Q: What does DFT-PBEsol give for NbCo5 (C2/c)?
A: The lattice parameter along the a axis is 7.592 angstrom, the b-axis lattice constant is 4.383 angstrom and the unit cell dimension c is 8.563 angstrom.

Q: What does DFT-PBEsol give for Si_Ge in hafnium germanate (HfGeO4) (P-421m) (1 out of 4)?
A: The substitution energy E_sub is -2.64 eV.

Q: What does PBEsol+DMFT give for neutral Ge_i in NbGeAs (P4/nmm) (24-atom host supercell)?
A: The max. long-lived d moment (PM state) is 0.039 μ_B and the max. instantaneous d moment is 1.720 μ_B.

Task: estimate the DFT-HSE06 result for the (100) facet of SrZn2GeSi (I4mm) (6.5 Å thick film).
Answer: work function 3.86 eV

Task: estimate the DFT (LDA) result for HfZr4PtS12 (C2/m).
Answer: hole effective mass (harmonic mean over directions) 0.898 m0

Task: estimate the DFT-HSE06 result for Be_Cu in stannite Cu2HgSnTe4 (1 out of 8).
Answer: calculated largest gap near E_F 0.310 eV and calculated highest occupied to lowest unoccupied eigenvalue gap 0.000 eV

Task: estimate the TASK result for the (11-20) facet of Pb2Cd2SnSe5 (R-3m) (4.2 Å thick film).
Answer: calculated energy gap 2.37 eV

Task: estimate the DFT (LDA) result for the (100) surface of CaZn2Si2 (I4/mmm) (4.2 Å film) (remark: doubtful: it includes the strain energy of another functional's geometry).
Answer: γ_surf 1.08 J/m^2

Task: estimate the optB88-vdW result for neutral V_W in WAl3 (Pmm2) (32-atom host supercell, W-rich regime) (remark: doubtful: it includes the strain energy of another functional's geometry).
Answer: formation enthalpy 1.05 eV

Q: What does DFT-r2SCAN give for the (110) facet of titanium dioxide-II (Pbcn) (10.5 Å thick film)?
A: The VBM depth below vacuum is 7.60 eV.
Measurements on TiO2 (P42/mnm) find an ionisation energy of 8.2 eV ((110) face).

Q: What does DFT-HSE06 give for neutral V_Si (site 1 of 3) in SiSn (C2) (30-atom host supercell, Sn-rich regime) (remark: doubtful: it includes the strain energy of another functional's geometry)?
A: The formation enthalpy is 2.78 eV.

Q: What does mBEEF give for neutral Ta_V in Ta2V3W (R-3m) (24-atom simulation cell, with respect to the elemental phases) (remark: doubtful: it includes the strain energy of another functional's geometry)?
A: The formation enthalpy is 0.38 eV.

Q: What does HISS give for LiLaC2N4 (P21/m)?
A: The calculated largest gap near E_F is 4.771 eV and the calculated highest occupied to lowest unoccupied eigenvalue gap is 4.771 eV.

Q: What does BLYP give for neutral Sb_Hf (3-fold site) in Hf3C2Sb (P63/mmc) (48-atom simulation cell, with respect to the elemental phases) (remark: doubtful: it includes the strain energy of another functional's geometry)?
A: The formation enthalpy is 5.33 eV.

Q: What does PBEsol+DMFT give for epsilon-Fe5Al8?
A: The max. long-lived d moment (PM state) is 1.298 μ_B and the max. instantaneous d moment is 2.050 μ_B.

Q: What does WC give for CoPd3 (I4/mmm)?
A: The density of electronic states g(E) within roughly 0.2 eV on either side of the Fermi level is 1.115 states/eV per atom, the average band velocity magnitude at E_F is 3.006 10⁵ m/s, the spin polarization ratio near the Fermi energy is -59.74 % and the highest spin moment of any atom is 2.080 μ_B.
Experimentally, CoPd3 (alloy, Fm-3m) has an ordered moment of 2 μB (for Co, neutron diffuse scattering).

Task: estimate the DFT-PBEsol result for Fe_Rh (next to 2 Cu, 6 Mg and 6 Rh) in Mg5Rh6Cu (C2/m) (1 out of 12).
Answer: substitution energy E_sub 0.74 eV

Q: What does DFT-r2SCAN give for neutral Pd_Ag in PdAu9Ag2 (P4/mmm) (24-atom host supercell) (remark: doubtful: the cell, or its vacuum, may be too small for this result)?
A: The mean outward displacement of first-shell atoms from the defect site is -0.014 angstrom.

Task: estimate the DFT-PBEsol result for neutral V_Br (next to 1 I) in KIBr6 (P-1) (24-atom simulation cell, with respect to the elemental phases).
Answer: formation enthalpy 1.07 eV

Task: estimate the HSE06+D3 result for Mo2S2SeTe (Cm).
Answer: volume per atom 20.3 Å^3/atom

Q: What does r²SCAN+SOC give for the (010) surface of GeSi3C3Sn (Amm2) (17.2 Å film)?
A: The γ_surf is 1.52 J/m^2.

Task: estimate the DFT (LDA) result for Pb2Sn2SeTe3 (C2/m).
Answer: calculated energy gap 0.17 eV

Q: What does r²SCAN+rVV10 give for the (100) facet of Ni7In3 (C2/m) (6.5 Å thick film)?
A: The work function is 4.33 eV.

Task: estimate the DFT-r2SCAN result for Pd_Ru in Nb2RuCo3 (P63/mmc) (1 out of 6).
Answer: lattice parameter along the a axis 4.760 angstrom, unit cell dimension c 8.316 angstrom, mean dopant-site bond length (CN = 6) 2.521 angstrom and relative variation of the volume per atom 0.703 %

Task: estimate the DFT-PBEsol result for Ir substituting for Cr in C40 CrSi2 (P6222) (1 in 9).
Answer: calculated highest occupied to lowest unoccupied eigenvalue gap 0.000 eV

Task: estimate the r²SCAN+rVV10+SOC result for Cl_Te (next to 6 Te) in PbTe3 (P4/nmm) (1 out of 24) (remark: doubtful: it includes the strain energy of another functional's geometry).
Answer: substitution energy E_sub -0.85 eV

Q: What does HSEsol give for the (110) facet of Zr4WZn3 (P4/mmm) (7.1 Å thick film)?
A: The calculated energy gap is 0.00 eV.

Q: What does DFT (LDA) give for Pb3O4 (P42/mbc) (remark: doubtful: it includes the strain energy of another functional's geometry)?
A: The ΔH_f is -1.35 eV/atom.
In experiments on it, the formation enthalpy is -718.4 kJ/mol, or -1.064 eV/atom (298.15 K).

Q: What does HISS give for the (100) facet of LaCoGeN (P4/nmm) (5.7 Å thick film)?
A: The calculated energy gap is 0.00 eV.

Q: What does DFT-r2SCAN give for Ba2CaSnSe4 (P2/m)?
A: The lattice parameter along the a axis is 7.722 angstrom, the b-axis lattice constant is 4.471 angstrom and the unit cell dimension c is 7.780 angstrom.

Q: What does PBEsol+D3(BJ) give for Na6LaLuAs4 (C2/m) (remark: doubtful: it includes the strain energy of another functional's geometry)?
A: The ΔH_f is -0.73 eV/atom.

Task: estimate the BEEF-vdW result for neutral V_Ta (site 1 of 3) in HfTa5C5 (C2/m) (33-atom host supercell).
Answer: density of electronic states g(E) within roughly 0.4 eV on either side of the Fermi level 0.298 states/eV per atom